Relaxed structures from a DFT study of Br on As's site in AlAs (F-43m)

They can include metastable forms and reference structures, such as a clean host or a free molecule. Learned potentials proposed many of the starting structures, and made any amorphous part.

A periodic cell (Al27As26Br, charge -2), relaxed in r2SCAN:
54
Lattice="-8.5181 0 8.5181 0 8.5181 8.5181 -8.5181 8.5181 0" pbc="T T T"
Br -8.005 9.735 2.323
Al -8.484 5.801 2.805
Al -11.288 8.492 2.794
Al -2.89 5.693 2.861
Al -0.416 3.128 3.254
As -6.952 7.204 4.144
As -4.32 4.292 4.296
As -10.173 9.952 4.499
Al -8.47 8.488 5.611
Al -8.481 2.892 5.692
Al -5.796 5.683 5.716
Al -2.874 8.522 5.707
Al -5.666 11.331 5.669
Al -8.546 14.209 5.724
Al -3.002 2.899 5.838
As -9.847 7.027 7.059
As -4.27 7.065 7.105
As -12.767 9.815 7.083
As -7.104 9.932 7.093
As -6.985 4.091 7.22
As -9.979 12.809 7.157
Al -8.074 0.4 8.285
Al -11.29 8.434 8.449
Al -8.433 5.59 8.48
Al -5.67 8.499 8.509
Al -2.83 11.331 8.506
Al -8.522 11.359 8.52
Al -11.396 14.203 8.633
Al -14.417 10.483 8.735
As -12.898 12.613 9.831
As -9.821 15.726 9.793
As -9.984 4.306 9.942
As -12.726 7.045 9.877
As -7.097 7.076 9.934
As -9.946 9.919 9.918
As -4.253 9.932 9.943
As -7.091 12.797 9.926
Al -13.971 8.914 10.912
Al -11.367 11.414 11.322
Al -14.161 14.112 11.274
Al -8.515 8.512 11.35
Al -5.684 11.36 11.357
As -9.861 12.796 12.704
As -12.737 15.546 12.684
As -9.955 7.107 12.788
As -7.082 9.918 12.78
As -12.727 9.969 12.776
As -15.622 12.823 12.823
Al -11.296 14.168 14.136
Al -14.132 16.952 14.124
As -9.94 9.966 15.564
As -12.737 12.765 15.576
As -15.565 15.565 15.558
Al -14.163 14.165 16.995

A periodic cell (Al27As26Br, charge -1, atomic moments summing to 0.3 μB), relaxed in r2SCAN:
54
Lattice="-8.5181 0 8.5181 0 8.5181 8.5181 -8.5181 8.5181 0" pbc="T T T"
Al -2.8 5.607 2.841
Al -5.632 8.347 2.919
Al -0.602 3.432 3.419
As -4.229 4.209 4.223
As -7.042 6.98 4.332
As -9.943 9.854 4.255
Al -0.018 5.617 5.632
Al -8.484 8.475 5.652
Al -11.387 11.306 5.692
Al -5.684 11.325 5.676
Al -5.552 5.503 5.828
As -7.22 4.231 7.14
As -9.952 7.116 7.079
As -4.259 7.165 7.094
As -12.802 9.86 7.098
As -7.115 9.927 7.088
As -9.933 12.739 7.058
Al -4.966 3.573 7.78
Al -2.973 5.54 8.41
Al -8.536 5.711 8.494
Al -11.372 8.507 8.515
Al -5.681 8.53 8.505
Al -2.855 11.321 8.504
Al -8.531 11.36 8.493
Al -5.682 14.169 8.51
Al -8.602 16.879 8.457
As -9.953 4.271 9.832
As -12.759 7.056 9.935
As -7.11 7.113 9.927
As -9.947 9.939 9.918
As -4.263 9.922 9.938
As -7.106 12.76 9.928
As -9.997 15.518 9.887
Br -15.638 9.713 9.952
As -12.828 12.766 10.028
Al -11.368 11.352 11.337
Al -5.671 11.354 11.349
Al -11.342 16.999 11.316
Al -5.677 5.715 11.354
Al -8.53 8.526 11.35
Al -8.515 14.185 11.356
As -12.796 9.921 12.742
As -9.936 7.102 12.759
As -7.099 9.938 12.767
As -15.537 12.796 12.777
As -9.945 12.758 12.764
As -12.775 15.63 12.77
Al -11.358 8.513 14.18
Al -5.694 8.503 14.189
Al -8.522 11.349 14.187
Al -11.358 14.191 14.18
As -9.924 9.919 15.614
As -12.777 12.757 15.599
As -15.625 15.576 15.587

A periodic cell (Al27As26Br, charge -4), relaxed in HSE06:
54
Lattice="-8.5181 0 8.5181 0 8.5181 8.5181 -8.5181 8.5181 0" pbc="T T T"
Br -7.973 9.947 2.387
Al -5.676 2.848 2.85
Al -8.476 5.798 2.803
Al -11.281 8.51 2.796
Al -2.691 5.543 2.974
Al -0.76 3.519 3.602
As -6.958 7.221 4.136
As -4.331 4.279 4.317
As -10.173 9.906 4.482
Al -0.137 5.562 5.541
Al -8.482 8.503 5.595
Al -8.467 2.877 5.706
Al -5.805 5.672 5.696
Al -2.99 2.87 5.819
As -9.835 7.036 7.053
As -4.257 7.068 7.088
As -12.778 9.776 7.091
As -7.097 9.959 7.064
As -6.94 4.066 7.211
As -10.007 12.804 7.16
Al -8.082 0.332 8.377
Al -8.413 5.571 8.43
Al -11.31 2.848 8.487
Al -14.166 5.701 8.483
Al -11.333 8.379 8.488
Al -5.662 8.515 8.488
Al -8.54 11.368 8.503
Al -11.366 14.209 8.642
Al -14.451 10.375 8.772
As -9.892 4.275 9.847
As -12.878 12.604 9.783
As -9.798 15.761 9.804
As -7.073 7.073 9.908
As -9.953 9.911 9.896
As -4.239 9.954 9.925
As -7.09 12.788 9.917
As -12.677 6.961 9.991
Al -14.055 8.846 10.913
Al -8.495 8.535 11.326
Al -11.38 11.405 11.304
Al -14.102 14.104 11.252
As -12.759 9.953 12.741
As -15.535 12.829 12.734
As -9.86 12.785 12.705
As -12.721 15.557 12.671
As -9.94 7.215 12.773
As -7.066 9.909 12.782
Al -14.178 11.377 14.139
Al -11.302 14.169 14.144
Al -11.385 8.564 14.205
Al -14.164 16.901 14.158
As -15.665 15.497 15.514
As -9.915 9.94 15.589
As -12.755 12.774 15.588

A periodic cell (Al27As26Br, charge -3, net moment 1 μB), relaxed in HSE06:
54
Lattice="-8.5181 0 8.5181 0 8.5181 8.5181 -8.5181 8.5181 0" pbc="T T T"
Br -7.999 9.979 2.351
Al -5.68 2.837 2.845
Al -8.473 5.806 2.796
Al -11.284 8.494 2.792
Al -2.817 5.634 2.881
Al -0.626 3.33 3.472
As -6.951 7.233 4.12
As -4.315 4.283 4.296
As -10.199 9.894 4.513
Al -8.473 8.492 5.602
Al -8.472 2.888 5.7
Al -0.048 5.637 5.655
Al -5.8 5.679 5.692
Al -2.861 8.528 5.688
Al -2.997 2.883 5.831
As -9.832 7.023 7.053
As -4.259 7.059 7.092
As -12.785 9.801 7.1
As -7.098 9.94 7.08
As -9.982 12.802 7.149
As -6.95 4.072 7.217
Al -8.087 0.363 8.343
Al -8.42 5.572 8.456
Al -11.305 8.409 8.459
Al -5.664 8.499 8.497
Al -8.531 11.355 8.513
Al -11.37 14.203 8.635
Al -14.455 10.411 8.769
As -12.891 12.598 9.795
As -9.794 15.759 9.791
As -9.954 4.305 9.895
As -12.71 7.019 9.921
As -7.083 7.067 9.922
As -9.952 9.91 9.912
As -4.247 9.937 9.932
As -7.089 12.786 9.921
Al -14.026 8.876 10.919
Al -8.506 8.514 11.341
Al -11.374 11.413 11.313
Al -14.128 14.098 11.262
As -9.856 12.8 12.701
As -12.725 15.543 12.671
As -9.941 7.128 12.775
As -7.077 9.909 12.785
As -12.738 9.955 12.758
As -15.574 12.837 12.792
Al -11.302 14.164 14.144
Al -14.139 16.927 14.137
Al -14.18 11.349 14.162
As -15.605 15.545 15.546
As -9.927 9.948 15.572
As -12.75 12.761 15.587
Al -11.327 11.344 17.016
Al -14.165 14.187 16.999

A periodic cell (Al27As26Br, net moment 2 μB), relaxed in HSE06:
54
Lattice="-8.5181 0 8.5181 0 8.5181 8.5181 -8.5181 8.5181 0" pbc="T T T"
Al -2.865 2.853 0.014
Al -5.668 2.85 2.845
Al -0.102 2.918 2.977
Al -5.538 8.421 2.977
As -4.25 4.271 4.265
As -7.107 7.091 4.259
As -9.951 9.919 4.271
Al -8.502 2.854 5.648
Al -11.355 5.678 5.679
Al -5.665 5.678 5.693
Al -8.511 8.519 5.688
Al -2.791 8.489 5.722
Al -11.353 11.351 5.682
Al -5.682 11.352 5.679
As -7.106 4.263 7.098
As -9.935 7.1 7.097
As -4.266 7.109 7.112
As -12.763 9.917 7.078
As -7.104 9.948 7.098
As -9.942 12.788 7.09
Al -0.602 7.93 7.914
Al -5.528 2.927 8.406
Al -8.51 5.686 8.522
Al -2.828 5.694 8.511
Al -11.348 8.519 8.519
Al -5.694 8.516 8.509
Al -8.534 11.358 8.499
Al -5.689 14.176 8.523
As -9.933 4.263 9.929
As -12.778 7.094 9.922
As -7.101 7.11 9.934
As -9.938 9.948 9.928
As -4.277 9.943 9.93
As -7.103 12.762 9.93
Br -15.544 9.971 10.011
As -12.765 12.796 9.951
As -9.97 15.604 10.003
Al -5.687 5.681 11.347
Al -8.525 8.517 11.338
Al -8.507 14.177 11.346
Al -11.344 5.679 11.364
Al -2.872 8.533 11.361
Al -11.357 11.351 11.351
As -9.922 7.107 12.764
As -12.736 9.949 12.817
As -7.103 9.945 12.754
As -15.601 12.791 12.783
As -9.94 12.785 12.767
As -12.776 15.611 12.774
Al -8.522 5.69 14.2
Al -5.674 8.531 14.158
As -9.954 10.036 15.596
As -12.783 12.785 15.613
As -15.552 15.601 15.577

A periodic cell (Al27As26Br), relaxed in HSE06:
54
Lattice="-8.5181 0 8.5181 0 8.5181 8.5181 -8.5181 8.5181 0" pbc="T T T"
Al -5.68 2.848 2.834
Al -0.097 2.988 2.965
Al -5.526 8.419 2.991
As -4.255 4.268 4.26
As -7.12 7.101 4.251
As -9.935 9.932 4.254
Al -5.669 5.692 5.686
Al -0.036 5.732 5.73
Al -8.507 8.534 5.697
Al -11.349 11.362 5.683
Al -2.723 8.426 5.79
As -7.126 4.264 7.076
As -9.941 7.106 7.093
As -4.302 7.099 7.126
As -12.781 9.931 7.095
As -7.09 9.953 7.099
As -9.936 12.76 7.098
Al -0.743 7.765 7.772
Al -5.551 2.99 8.413
Al -8.514 5.696 8.519
Al -2.782 5.733 8.482
Al -11.339 8.535 8.525
Al -5.696 8.519 8.522
Al -2.86 11.347 8.506
Al -8.526 11.352 8.508
Al -5.698 14.189 8.499
As -9.954 4.262 9.909
As -12.783 7.101 9.913
As -7.094 7.097 9.938
As -4.272 9.944 9.938
As -9.937 9.953 9.943
As -7.106 12.779 9.926
Br -15.569 9.946 9.983
As -12.753 12.795 9.96
As -9.971 15.621 10.015
Al -8.511 8.52 11.334
Al -8.533 14.188 11.334
Al -11.348 5.691 11.363
Al -2.864 8.524 11.362
Al -11.357 11.344 11.376
Al -14.192 14.196 11.359
As -9.907 7.1 12.727
As -7.094 9.944 12.759
As -15.589 12.795 12.801
As -9.93 12.783 12.769
As -12.766 15.625 12.784
As -12.699 9.911 12.855
Al -5.671 8.523 14.167
Al -14.174 11.346 14.198
Al -8.527 11.348 14.17
Al -11.357 14.189 14.193
As -9.919 10.034 15.629
As -12.778 12.785 15.623
As -15.538 15.618 15.575

A periodic cell (Al27As26Br, charge +2), relaxed in DD-RSH-CAM:
54
Lattice="-8.5181 0 8.5181 0 8.5181 8.5181 -8.5181 8.5181 0" pbc="T T T"
Al -5.674 2.839 2.84
Al -2.837 5.674 2.851
Al -0.175 3.026 3.016
Al -5.513 8.359 3.002
As -4.257 4.259 4.257
As -7.127 7.087 4.268
As -9.945 9.905 4.27
Al -2.836 2.849 5.678
Al -11.357 5.688 5.676
Al -5.664 5.675 5.678
Al -0.011 5.676 5.682
Al -8.5 8.528 5.713
Al -2.834 8.497 5.681
Al -5.682 11.346 5.718
As -7.142 4.275 7.081
As -9.942 7.107 7.091
As -4.258 7.097 7.099
As -12.762 9.907 7.086
As -7.093 9.94 7.118
As -9.933 12.774 7.101
Al -5.505 3.02 8.342
Al -0.157 8.363 8.354
Al -8.509 5.723 8.523
Al -2.833 5.677 8.506
Al -11.322 8.528 8.532
Al -5.673 8.513 8.516
Al -2.879 11.348 8.522
Al -8.515 11.356 8.518
Al -5.687 14.16 8.529
As -9.951 4.276 9.89
As -12.765 7.087 9.906
As -7.096 7.119 9.937
Br -15.613 9.895 9.937
As -9.917 9.94 9.939
As -4.276 9.94 9.935
As -7.095 12.76 9.938
As -12.758 12.792 9.977
As -9.942 15.607 9.97
Al -5.683 5.718 11.348
Al -2.87 8.528 11.343
Al -8.503 14.16 11.346
Al -8.518 8.514 11.358
Al -11.316 11.346 11.35
As -9.933 7.098 12.774
As -7.097 9.94 12.756
As -12.759 9.976 12.793
As -15.571 12.795 12.795
As -9.942 12.79 12.779
As -12.772 15.624 12.779
Al -5.689 8.529 14.162
Al -8.51 11.348 14.152
As -9.949 9.982 15.601
As -12.771 12.791 15.609
As -15.58 15.605 15.606

A periodic cell (Al27As26Br, charge +1, net moment 1 μB), relaxed in DD-RSH-CAM:
54
Lattice="-8.5181 0 8.5181 0 8.5181 8.5181 -8.5181 8.5181 0" pbc="T T T"
Al -2.846 0.042 2.823
Al -5.659 2.886 2.84
Al -8.494 5.7 2.833
Al -0.117 2.985 2.964
Al -5.569 8.423 2.984
As -4.237 4.29 4.259
As -7.094 7.097 4.296
As -9.929 9.946 4.261
Al -5.685 0.044 5.642
Al -8.509 2.872 5.641
Al -2.844 2.863 5.691
Al -11.348 5.726 5.675
Al -5.647 5.66 5.726
Al -8.487 8.559 5.693
Al -5.68 11.385 5.705
As -7.186 4.317 7.093
As -4.253 7.138 7.107
As -9.93 7.151 7.09
As -12.75 9.904 7.072
As -7.093 9.979 7.116
As -9.938 12.814 7.087
Al -5.111 3.447 7.95
Al -0.13 8.428 8.408
Al -11.382 2.871 8.519
Al -14.2 5.695 8.526
Al -2.862 5.679 8.51
Al -8.522 5.755 8.53
Al -11.321 8.562 8.527
Al -5.664 8.559 8.514
Al -8.515 11.408 8.506
As -9.943 4.304 9.91
As -12.776 7.146 9.915
As -7.095 7.161 9.934
As -9.913 9.982 9.931
As -4.263 9.98 9.938
As -7.091 12.803 9.937
Br -15.651 9.897 9.984
As -12.764 12.841 10.021
As -9.948 15.63 9.951
Al -11.317 11.391 11.347
Al -11.36 5.713 11.362
Al -5.687 5.758 11.36
Al -8.52 8.553 11.359
As -9.938 7.135 12.778
As -12.761 10.008 12.778
As -7.093 9.983 12.754
As -15.583 12.826 12.786
As -9.93 12.829 12.771
As -12.767 15.663 12.775
Al -8.523 5.714 14.202
Al -11.36 8.539 14.203
As -9.938 10.008 15.604
As -12.772 12.827 15.608
As -15.586 15.658 15.612

A periodic cell (Al27As26Br), relaxed in DD-RSH-CAM:
54
Lattice="-8.5181 0 8.5181 0 8.5181 8.5181 -8.5181 8.5181 0" pbc="T T T"
Al -5.677 2.851 2.837
Al -0.08 2.982 2.957
Al -5.521 8.437 2.993
As -7.124 7.107 4.24
As -9.932 9.932 4.244
As -4.255 4.277 4.262
Al -5.678 5.696 5.686
Al -0.022 5.724 5.721
Al -8.508 8.536 5.697
Al -11.351 11.358 5.679
Al -2.689 8.408 5.822
As -7.126 4.26 7.078
As -9.944 7.106 7.093
As -4.298 7.093 7.128
As -12.789 9.934 7.096
As -7.092 9.957 7.1
As -9.945 12.772 7.09
Al -0.749 7.759 7.766
Al -5.56 2.981 8.433
Al -8.513 5.697 8.519
Al -2.792 5.726 8.497
Al -11.341 8.538 8.525
Al -5.698 8.516 8.515
Al -8.534 11.36 8.499
Al -2.862 11.351 8.504
Al -5.705 14.186 8.498
As -9.952 4.26 9.908
As -12.792 7.104 9.909
As -7.096 7.104 9.937
As -4.278 9.947 9.93
As -9.935 9.959 9.939
As -7.107 12.772 9.925
Br -15.568 9.944 9.986
As -12.749 12.79 9.97
As -9.972 15.628 10.014
Al -8.518 8.519 11.333
Al -8.534 14.186 11.328
Al -11.347 5.694 11.356
Al -5.676 5.677 11.355
Al -2.874 8.529 11.357
Al -11.359 11.334 11.384
As -9.903 7.094 12.73
As -7.102 9.947 12.754
As -15.578 12.791 12.804
As -9.933 12.786 12.765
As -12.77 15.621 12.78
As -12.679 9.897 12.876
Al -5.676 8.528 14.157
Al -14.166 11.336 14.197
Al -8.53 11.352 14.167
Al -11.358 14.189 14.192
As -12.781 12.788 15.622
As -15.54 15.624 15.573
As -9.898 10.042 15.651

A periodic cell (Al27As26Br, charge -1, net moment 1 μB), relaxed in DD-RSH-CAM:
54
Lattice="-8.5181 0 8.5181 0 8.5181 8.5181 -8.5181 8.5181 0" pbc="T T T"
Al -5.671 2.842 2.833
Al -2.816 5.616 2.831
Al -8.509 5.671 2.843
Al -5.643 8.358 2.918
Al -0.585 3.411 3.405
As -4.219 4.206 4.231
As -7.034 6.974 4.338
As -9.934 9.839 4.252
Al -0.018 5.619 5.639
Al -8.476 8.466 5.655
Al -2.843 8.502 5.664
Al -11.38 11.281 5.681
Al -5.682 11.324 5.68
Al -5.557 5.494 5.828
As -9.952 12.738 7.049
As -7.222 4.224 7.147
As -9.952 7.115 7.079
As -4.259 7.147 7.101
As -12.805 9.852 7.096
As -7.118 9.929 7.091
Al -4.958 3.57 7.772
Al -2.95 5.555 8.437
Al -8.536 5.714 8.496
Al -11.37 8.506 8.514
Al -5.681 8.529 8.504
Al -2.861 11.321 8.501
Al -8.537 11.367 8.489
Al -5.689 14.173 8.51
Al -8.595 16.897 8.464
As -9.96 4.275 9.833
As -12.769 7.066 9.933
As -7.111 7.117 9.926
As -9.947 9.939 9.915
As -4.267 9.924 9.939
As -7.109 12.761 9.928
As -9.983 15.527 9.895
Br -15.633 9.727 9.952
As -12.825 12.766 10.023
Al -5.676 5.719 11.35
Al -11.364 11.351 11.336
Al -11.345 16.997 11.313
Al -8.534 8.524 11.351
As -12.794 9.921 12.744
As -9.939 7.092 12.757
As -7.102 9.94 12.764
As -15.535 12.8 12.781
As -9.945 12.763 12.762
As -12.774 15.629 12.768
Al -5.699 8.501 14.181
Al -8.525 11.35 14.185
Al -11.359 14.191 14.181
As -9.929 9.92 15.61
As -12.782 12.764 15.601
As -15.629 15.582 15.588

A periodic cell (Al27As26Br, charge -2), relaxed in DD-RSH-CAM:
54
Lattice="-8.5181 0 8.5181 0 8.5181 8.5181 -8.5181 8.5181 0" pbc="T T T"
Al -5.675 2.848 2.836
Al -8.508 5.674 2.84
Al -2.721 5.531 2.9
Al -5.621 8.345 2.899
Al -0.757 3.582 3.579
As -4.247 4.198 4.248
As -9.918 9.842 4.23
As -7.039 6.994 4.329
Al -0.082 5.542 5.551
Al -8.492 8.479 5.646
Al -11.358 11.281 5.66
Al -5.693 11.349 5.664
Al -5.58 5.507 5.813
As -7.216 4.225 7.14
As -9.95 7.12 7.08
As -4.256 7.146 7.096
As -12.803 9.846 7.094
As -7.119 9.938 7.083
As -9.97 12.736 7.072
Al -4.934 3.581 7.752
Al -8.576 16.883 8.445
Al -2.943 5.561 8.453
Al -8.54 5.709 8.492
Al -11.388 8.487 8.526
Al -5.678 8.535 8.498
Al -2.847 11.344 8.511
Al -8.542 11.374 8.488
Al -5.683 14.193 8.508
As -9.896 4.23 9.818
As -7.106 7.119 9.922
Br -15.613 9.699 9.933
As -9.947 9.934 9.906
As -4.263 9.931 9.94
As -7.106 12.767 9.922
As -9.98 15.542 9.896
As -12.721 7.01 9.974
As -12.82 12.767 10.022
Al -8.532 8.534 11.35
Al -11.362 11.347 11.334
Al -11.339 17.007 11.326
Al -5.67 5.718 11.355
As -12.802 9.926 12.743
As -15.521 12.766 12.721
As -9.942 7.144 12.763
As -7.094 9.934 12.764
As -9.943 12.762 12.762
As -12.774 15.635 12.77
Al -11.362 8.529 14.184
Al -8.521 11.345 14.184
Al -11.362 14.193 14.185
Al -14.228 17.003 14.201
As -15.663 15.532 15.547
As -9.928 9.924 15.62
As -12.785 12.762 15.605

A periodic cell (Al27As26Br, charge -4), relaxed in DD-RSH-CAM:
54
Lattice="-8.5181 0 8.5181 0 8.5181 8.5181 -8.5181 8.5181 0" pbc="T T T"
Br -7.977 9.946 2.39
Al -5.676 2.848 2.85
Al -8.476 5.799 2.803
Al -11.28 8.51 2.794
Al -2.695 5.548 2.967
Al -0.758 3.516 3.602
As -6.955 7.222 4.135
As -4.327 4.28 4.316
As -10.173 9.905 4.482
Al -0.131 5.566 5.545
Al -8.479 8.503 5.594
Al -8.467 2.877 5.707
Al -5.804 5.671 5.695
Al -2.992 2.868 5.821
As -9.833 7.036 7.053
As -4.256 7.067 7.087
As -12.783 9.778 7.095
As -7.097 9.959 7.065
As -6.936 4.063 7.213
As -10.005 12.805 7.155
Al -8.083 0.332 8.386
Al -8.41 5.57 8.43
Al -11.31 2.846 8.487
Al -14.167 5.701 8.484
Al -11.332 8.379 8.486
Al -5.661 8.514 8.488
Al -8.54 11.368 8.503
Al -11.365 14.208 8.641
Al -14.455 10.382 8.776
As -9.891 4.275 9.848
As -12.88 12.601 9.779
As -9.797 15.761 9.802
As -7.074 7.073 9.909
As -9.954 9.911 9.896
As -4.24 9.954 9.925
As -7.091 12.789 9.918
As -12.681 6.967 9.99
Al -14.064 8.846 10.915
Al -14.101 14.103 11.249
Al -8.495 8.535 11.326
Al -11.381 11.405 11.304
As -12.761 9.95 12.739
As -15.536 12.829 12.733
As -9.86 12.786 12.704
As -12.72 15.556 12.669
As -9.939 7.212 12.773
As -7.066 9.91 12.783
Al -14.178 11.375 14.139
Al -11.302 14.168 14.144
Al -11.385 8.563 14.205
Al -14.162 16.901 14.156
As -15.664 15.503 15.518
As -9.913 9.937 15.591
As -12.756 12.774 15.589

A periodic cell (Al27As26Br, charge -3, net moment 1 μB), relaxed in DD-RSH-CAM:
54
Lattice="-8.5181 0 8.5181 0 8.5181 8.5181 -8.5181 8.5181 0" pbc="T T T"
Br -8.001 9.975 2.353
Al -5.68 2.838 2.845
Al -8.473 5.808 2.795
Al -11.282 8.495 2.789
Al -2.819 5.637 2.879
Al -0.623 3.326 3.469
As -6.948 7.233 4.119
As -4.314 4.284 4.295
As -10.199 9.895 4.513
Al -8.47 8.492 5.6
Al -8.473 2.888 5.701
Al -0.046 5.639 5.658
Al -5.8 5.679 5.692
Al -2.861 8.528 5.688
Al -2.999 2.883 5.833
As -9.829 7.023 7.053
As -4.259 7.057 7.092
As -12.789 9.803 7.103
As -7.098 9.94 7.08
As -9.981 12.803 7.147
As -6.946 4.069 7.219
Al -8.088 0.363 8.351
Al -8.418 5.57 8.456
Al -11.304 8.409 8.458
Al -5.664 8.498 8.497
Al -8.531 11.355 8.513
Al -11.369 14.203 8.635
Al -14.458 10.417 8.773
As -12.892 12.595 9.791
As -9.792 15.76 9.788
As -9.954 4.305 9.895
As -12.713 7.023 9.921
As -7.083 7.068 9.923
As -9.953 9.911 9.912
As -4.248 9.937 9.933
As -7.09 12.786 9.922
Al -14.034 8.875 10.92
Al -8.506 8.514 11.341
Al -11.374 11.413 11.314
Al -14.128 14.096 11.26
As -9.855 12.8 12.7
As -12.724 15.543 12.668
As -9.941 7.127 12.775
As -7.077 9.91 12.786
As -12.74 9.953 12.755
As -15.575 12.837 12.792
Al -11.302 14.163 14.144
Al -14.137 16.927 14.136
Al -14.18 11.347 14.162
As -15.604 15.55 15.549
As -9.925 9.946 15.573
As -12.75 12.762 15.587
Al -11.327 11.343 17.016
Al -14.166 14.187 17

A periodic cell (Al27As26Br, net moment 2 μB), relaxed in DD-RSH-CAM:
54
Lattice="-8.5181 0 8.5181 0 8.5181 8.5181 -8.5181 8.5181 0" pbc="T T T"
Al -2.867 2.853 0.015
Al -5.668 2.849 2.845
Al -0.096 2.917 2.972
Al -5.539 8.422 2.976
As -4.25 4.272 4.265
As -7.108 7.093 4.258
As -9.948 9.919 4.269
Al -11.355 5.678 5.679
Al -5.665 5.678 5.693
Al -8.51 8.518 5.689
Al -2.794 8.491 5.72
Al -11.354 11.351 5.682
Al -5.682 11.351 5.681
As -7.108 4.262 7.099
As -9.935 7.1 7.097
As -4.264 7.11 7.112
As -12.766 9.917 7.081
As -7.104 9.949 7.099
As -9.942 12.79 7.091
Al -0.599 7.933 7.917
Al -5.533 2.928 8.412
Al -8.51 5.686 8.523
Al -2.83 5.692 8.514
Al -11.347 8.518 8.52
Al -5.694 8.515 8.508
Al -8.534 11.358 8.499
Al -5.689 14.175 8.525
As -9.932 4.262 9.927
As -12.779 7.095 9.921
As -7.101 7.111 9.934
As -9.937 9.948 9.928
As -4.278 9.943 9.93
As -7.103 12.761 9.931
Br -15.545 9.967 10.009
As -12.767 12.795 9.954
As -9.969 15.604 10.003
Al -5.687 5.683 11.347
Al -8.526 8.517 11.338
Al -8.506 14.176 11.346
Al -11.345 5.679 11.364
Al -2.873 8.533 11.36
Al -11.355 11.35 11.351
As -9.922 7.108 12.766
As -7.103 9.944 12.753
As -12.737 9.951 12.815
As -15.598 12.789 12.781
As -9.94 12.786 12.766
As -12.775 15.611 12.775
Al -8.52 5.688 14.198
Al -5.675 8.53 14.158
Al -8.502 11.371 14.164
As -9.955 10.037 15.596
As -12.783 12.785 15.613
As -15.552 15.601 15.578

A periodic cell (Al27As26Br), relaxed in DD-RSH-CAM:
54
Lattice="-8.5181 0 8.5181 0 8.5181 8.5181 -8.5181 8.5181 0" pbc="T T T"
Al -5.68 2.848 2.834
Al -0.093 2.982 2.958
Al -5.532 8.422 2.985
As -4.254 4.268 4.261
As -7.12 7.102 4.252
As -9.934 9.934 4.254
Al -5.667 5.693 5.687
Al -0.029 5.727 5.726
Al -8.507 8.535 5.697
Al -11.347 11.365 5.685
Al -2.728 8.432 5.785
As -7.126 4.265 7.076
As -9.942 7.107 7.093
As -4.297 7.1 7.128
As -12.78 9.933 7.096
As -7.089 9.953 7.099
As -9.934 12.765 7.1
Al -0.745 7.761 7.769
Al -5.558 2.984 8.417
Al -8.515 5.696 8.518
Al -2.786 5.728 8.489
Al -11.34 8.536 8.525
Al -5.695 8.519 8.523
Al -2.86 11.347 8.507
Al -8.525 11.352 8.508
Al -5.698 14.189 8.5
As -9.954 4.263 9.909
As -12.783 7.102 9.913
As -7.094 7.097 9.938
As -4.272 9.944 9.939
As -9.937 9.954 9.943
As -7.105 12.78 9.927
Br -15.573 9.942 9.979
As -12.757 12.791 9.961
As -9.972 15.621 10.015
Al -8.51 8.52 11.335
Al -8.532 14.188 11.335
Al -11.347 5.692 11.365
Al -2.863 8.526 11.364
Al -11.357 11.344 11.376
Al -14.191 14.197 11.36
As -9.905 7.102 12.732
As -7.094 9.944 12.759
As -15.587 12.792 12.797
As -9.929 12.783 12.769
As -12.766 15.626 12.784
As -12.703 9.911 12.851
Al -5.669 8.524 14.168
Al -14.174 11.346 14.198
Al -8.526 11.347 14.17
Al -11.356 14.188 14.193
As -9.92 10.032 15.628
As -12.778 12.785 15.624
As -15.538 15.617 15.574

A periodic cell (Al27As26Br, charge +1, atomic moments summing to 0.3 μB), relaxed in r2SCAN:
54
Lattice="-8.5181 0 8.5181 0 8.5181 8.5181 -8.5181 8.5181 0" pbc="T T T"
Al -2.875 2.873 0.009
Al -5.685 5.702 0.023
Al -2.875 0.046 2.834
Al -8.51 5.695 2.836
Al -5.679 2.885 2.857
Al -2.785 5.656 2.878
Al -5.528 8.416 2.957
Al -0.58 3.459 3.417
As -4.264 4.29 4.281
As -7.121 7.144 4.262
As -9.962 9.906 4.285
Al -5.695 0.041 5.671
Al -8.518 2.872 5.654
Al -2.822 2.871 5.671
Al -11.362 5.727 5.689
Al -5.674 5.713 5.677
Al -8.512 8.563 5.715
Al -5.689 11.394 5.718
As -7.125 4.303 7.093
As -4.259 7.135 7.099
As -9.947 7.151 7.108
As -12.772 9.948 7.101
As -7.103 9.982 7.12
As -9.95 12.814 7.108
Al -5.548 2.99 8.393
Al -0.114 8.42 8.381
Al -2.837 5.715 8.516
Al -8.507 5.755 8.513
Al -11.345 8.559 8.549
Al -5.678 8.554 8.518
Al -8.528 11.406 8.523
As -9.94 4.314 9.848
As -12.737 7.093 9.947
As -7.101 7.158 9.94
Br -15.568 9.895 9.903
As -9.922 9.979 9.943
As -4.281 9.983 9.942
As -7.099 12.804 9.945
As -12.77 12.825 9.97
As -9.941 15.659 9.967
Al -5.678 5.755 11.351
Al -8.52 8.56 11.371
Al -11.332 11.385 11.356
As -9.93 7.146 12.783
As -12.775 10.007 12.794
As -7.098 9.98 12.774
As -15.537 12.839 12.791
As -9.947 12.827 12.783
As -12.778 15.662 12.785
Al -8.536 5.675 14.17
Al -11.352 8.54 14.196
As -9.949 10.006 15.616
As -12.782 12.828 15.624
As -15.605 15.625 15.6
